First-principles data

Compound & Symmetry & System & Functional & Remark & Result & expt. \\
\hline
RuBaO4 & I4_1/amd, tetragonal & on the lattice of CaRuO4 & r2SCAN meta-GGA & - & calculated smallest direct gap 1.133 eV & - \\
Pd6CoFe & P4/mmm, tetragonal & - & HSE06 hybrid DFT & doubtful: it includes the strain energy of another functional's geometry & formation enthalpy -0.3 eV atom⁻¹ & - \\
AgKH3 & I4/mmm, tetragonal & - & PET-OMat-S (machine-learned potential) & - & B0 16 GPa & - \\
CsH3Cu2S2O10 & C2/m, monoclinic & - & HSE06 hybrid DFT & doubtful: the k-points may have missed a band edge, or a crossing of bands & calculated E_gap 0.2 eV & - \\
LuScRh2Te2 & P-4m2 & - & MS2 & doubtful: the gap is so narrow that the bands may be crossed or inverted & calculated smallest direct gap 0.135 eV & - \\
Hg2CdZn3S6 & P1, triclinic & - & PBEsol0 & - & volume per atom 22 Å³/atom & - \\
ordered SrZnSi0.5Ge0.5 & P-6m2, hexagonal & - & DFT (PBEsol) & - & crystal density 4.789 g/cm^3; average distance from each atom to its closest neighbor 2.750 Å; lattice parameter a 4.276 Å; c 8.907 Å; Sr-site bond length averaged over the 12 nearest neighbours 3.325 Å & - \\
MgLi2GeS4 & I-4, tetragonal & - & r2SCAN meta-GGA & - & volume per atom 21 Å³/atom & - \\
LuNi2TaO6 & R3 & - & DFT (PBEsol) & - & Voigt–Reuss–Hill shear modulus 64.49 GPa; E_VRH 172.3 GPa; elastic stiffness constant C11 262.8 GPa; elastic stiffness constant C12 139.4 GPa; elastic stiffness constant C13 134.5 GPa & - \\
nickel diselenide & Pbca, orthorhombic & - & r2SCAN+rVV10 & - & volume per atom 17 Å³/atom & NiSe2 (Pa-3): volume 17.67 Å³/atom (diffraction) \\
In2AsBi & I-42d & - & MN15-L & - & calculated E_gap 0.0 eV & - \\
GaTlCr4 & P4/nmm, tetragonal & - & PBEsol+DMFT & - & max. long-lived d moment (PM state) 1.371 Bohr magnetons; instantaneous d-shell moment (maximum over sites) 2.567 Bohr magnetons; quasiparticle mass renormalization 2.059 & - \\
AlGa4InP6 & Pmm2, orthorhombic & - & PET-MAD-S 1.6 (machine-learned potential) & - & frequency of the lowest Γ-point optical mode (negative values denote imaginary frequencies) 58.49 1/cm & - \\
nickel monoboride & Cmcm, orthorhombic & - & r2SCAN+rVV10 & - & calculated E_gap 0.0 eV & band gap 0 eV (metallic, no gap) \\
Pd3V & Pm-3m, cubic & -1% biaxial strain in the (001) plane & WC & - & total magnetic moment per atom 0.3 μB/atom & - \\
Ni5RhMo2 & Amm2, orthorhombic & - & r2SCAN meta-GGA & - & formation enthalpy 0.0 eV atom⁻¹ & - \\
Ca4PSe2Cl & I4/mmm, tetragonal & - & r2SCAN meta-GGA & doubtful & orientationally averaged effective hole mass (harmonic average) 0.692 m₀ & - \\
Mg3SSe2 & Immm, orthorhombic & - & DFT-LDA & - & photon energy at which the absorption coefficient reaches 10 μm⁻¹ 3.668 eV; optical reflectivity at a wavelength of 589 nm 23.02 %; real part of the complex refractive index at 589 nm 2.844; k at 589 nm 0.001; real part of the complex refractive index at 193 nm 2.275; k at 193 nm 2.021 & - \\
Zn3Au5PdMg3 & Imm2, orthorhombic & - & HSE06 hybrid DFT & - & volume per atom 16 Å³/atom & - \\
CuNiCl6 & R-3, rhombohedral & - & SCAN+rVV10 & doubtful: it includes the strain energy of another functional's geometry & formation enthalpy -0.6 eV atom⁻¹ & - \\
oxovanadium(V) phosphate & P4/nmm, tetragonal & - & HSE06+D3 & - & calculated E_gap 3.1 eV & - \\
C6H4ClNO & P2_1, monoclinic & at 1 GPa & r2SCAN+D4 & - & volume per atom 10 Å³/atom & - \\
HfCo4Ga3 & I4/mmm & - & PET-OMat-S (machine-learned potential) & - & elastic stiffness constant C44 94.27 GPa; isotropic Poisson ratio (VRH) 0.369; longitudinal sound speed in the polycrystalline material 4.746 km/s; vt (polycrystal) 2.162 km/s; Debye temperature from elastic constants 309.9 K & - \\
PtSnZrS6 & P3m1, trigonal & - & rev-vdW-DF2 & - & formation enthalpy -0.9 eV atom⁻¹ & - \\
LaAsO4 & I41/amd & - & HSE06 hybrid DFT & - & calculated smallest direct gap 6.124 eV; Voigt–Reuss–Hill shear modulus 38.71 GPa; E_VRH 104.3 GPa; elastic stiffness constant C11 194.3 GPa; elastic stiffness constant C12 30.10 GPa; elastic stiffness constant C13 84.83 GPa & - \\
C22F14 & C2/m & - & HSE06+D3 & - & calculated E_gap 3.1 eV & C22F14 (P21/c): optical gap 1.78 eV (film, spectroscopic ellipsometry) \\
CuNi5Sb2 & R3m, rhombohedral & R3m order with 25% unlike pairs & DFT (PBEsol) & - & formation enthalpy 0.0 eV atom⁻¹ & - \\
RbCuInF6 & P-31c & - & DFT (PBEsol) & - & maximum atom-resolved spin moment 0.746 Bohr magnetons; E − E(P312 ordering) -0.226 meV/atom & - \\
Ga2ScN3 & Amm2, orthorhombic & on the lattice of ScAl2N3 & HSE06 hybrid DFT & - & calculated E_gap 2.5 eV & - \\
MgTi2N & C2/m & - & DFT (PBEsol) & - & formation enthalpy -1.0 eV atom⁻¹ & - \\
ordered Hf0.25Ti0.25Zr0.5S2 & C2, monoclinic & - & DD-r2SCANH & - & calculated smallest direct gap 1.498 eV & - \\
NbRu5Al4 & P4/mmm & at 3 GPa & LAK & - & density of states within about 0.2 eV of the Fermi energy 0.551 states/eV per atom & - \\